Compound, Symmetry, Case, Theory, Remark, E_vac − E_CBM [eV], experiment
rhombohedral boron nitride, -, "two-dimensional structure, 2-layer stack", HSE06@PBE, doubtful, 0.8, "BN (cubic, F-43m): electron affinity -0.3 eV"
ordered HfS₁.₅Se₀.₅, -, "neutral vacancy on the S sublattice (site 1 of 3) in a sheet, 36-atom simulation cell", hybrid DFT (HSE06), doubtful, 4.6, -
MoS2, -, sheet, rSCAN, -, 4.2, -
CuPt-type In₀.₅Ga₀.₅As, -, "(11-20) surface, 4.2-Å-thick slab", PW91, -, 3.6, -
beta-gallia, "C2/m, monoclinic", "(100) surface, 12.1-Å-thick slab", DFT-PBE, -, 5.1, "electron affinity 4 eV (single crystal, (100) face, photoemission spectroscopy)"
thortveitite-type cadmium diarsenate, -, "(110) surface, 5.5-Å-thick slab", DFT-PBEsol, doubtful: the cell's symmetry or starting geometry may have kept it from a lower structure, 5.4, -
HgZnTe2, R3m, "(11-20) surface, 8.9 Å film", RPBE, -, 3.8, -
BiSbTe₃, "R3m, rhombohedral", "two-dimensional structure, 3-layer stack", PBEsol+D3(BJ), doubtful, 4.3, -